r²SCAN run on C3 Cs1 Mn1 N3 (space group No. 225), -0.75% axial strain in the [111] direction finished: net moment = 0.12 μB per atom
r2SCAN+SOC run on As1 Np1 Te1 (space group No. 129), uniaxial [001] strain of +3%, laterally clamped finished: net moment = 1.15 μB per atom
HSE12 run on Co1 Ge1 Mn2 (space group No. 123), (001) in-plane biaxial strain of +3%, no out-of-plane cell relaxation (remark: doubtful: it relaxed to a cell whose proportions differ from the given one's by over 8%) finished: net moment = 2.64 μB per atom [experiment: unstrained Co1 Ge1 Mn2 (F-43m): saturation moment per atom = 0.7475 μB (polycrystal, 5 K, SQUID)]
r²SCAN run on Co2 Mn13 (space group No. 12), at 2.5 GPa (remark: doubtful: the cell isn't fully relaxed) finished: net moment = 3.35 μB per atom
r2SCAN+D3(BJ) run on Pb2 S8 Ti1 V1 (space group No. 164) finished: net moment = 0.08 μB per atom
GGA-PBEsol run on Zr2WCo3AlGe2 (space group Pm) finished: net moment = 0.02 μB per atom
r2SCAN+D3(BJ) run on Fe1 Mn1 Se2 (space group No. 115), +1.5% axial strain in the [001] direction finished: net moment = 1.02 μB per atom
r²SCAN run on Ag4Co (space group Ibam) finished: net moment = 0.37 μB per atom
WC run on ilmenite nickel titanium oxide (space group No. 148), at 4 GPa finished: net moment = 0.40 μB per atom [experiment: NiTiO3 (R-3) at ambient pressure: saturation moment per atom = 0.446 μB (in a saturating field, 1.5 K, pulsed-field magnetisation)]
r²SCAN run on Co4 Cu5 Ni1 (space group No. 10), +0.8% axial strain in the [100] direction finished: net moment = 0.79 μB per atom
HLE16 run on Ba3NiO4 (space group R-3c), -0.5% biaxial strain in the (0001) plane finished: net moment = 0.25 μB per atom
GGA-PBEsol run on EuNiSnGe2 (space group I4mm) finished: net moment = 1.36 μB per atom
PBEsol+SOC run on Co1 Pd1 (space group No. 166) finished: net moment = 1.07 μB per atom [experiment: Co1 Pd1 (phase not stated): saturation moment per atom = 1.16 μB]
r2SCAN-L run on Co1 Cu1 Pt4 Ru2 (space group No. 123), (001) in-plane biaxial strain of -1.5%, no out-of-plane cell relaxation finished: net moment = 0.53 μB per atom
r²SCAN run on L12 PtNi3 (space group Pm-3m), +2% biaxial strain in the (111) plane finished: net moment = 0.72 μB per atom [experiment: unstrained PtNi3 (Cu3Au type, Pm-3m): saturation moment per atom = 0.415 μB (0 K, ordered state)]
rev-vdW-DF2+SOC run on VTe2 (space group P63mc), at 2 GPa (remark: doubtful) finished: net moment = 0.21 μB per atom
GGA-PBEsol run on Mg1 Mn3 S1 Se1 Te2 (space group No. 8) finished: net moment = 1.87 μB per atom
GGA-PBEsol run on Hf1 O6 Sr1 Ti2 (space group No. 187) finished: net moment = 0.17 μB per atom
r²SCAN run on Ba2 H1 O3 V1 (space group No. 71), at 3 GPa finished: net moment = 0.00 μB per atom
r²SCAN run on Co3 Fe4 Pt1 (space group No. 139) finished: net moment = 2.19 μB per atom
HSE run on Cr2 Fe1 O6 Sn1 (space group No. 146) finished: net moment = 0.20 μB per atom
r²SCAN run on K4 Ni1 O4 (space group No. 12), spins antiparallel between neighbouring (110) planes finished: net moment = 0.00 μB per atom
BLYP+SOC run on Au1 Co1 Ru2 (space group No. 123) (remark: doubtful) finished: net moment = 0.22 μB per atom
r²SCAN run on Al1 La2 Ni1 O6 (space group No. 148) finished: net moment = 0.10 μB per atom